How well do first-principles methods describe C4H8ClN3O (P21/c)?

Volume: calculated: r²SCAN+rVV10 9.4 Å³/atom | experiment: 9.70 Å³/atom (120 K, diffraction)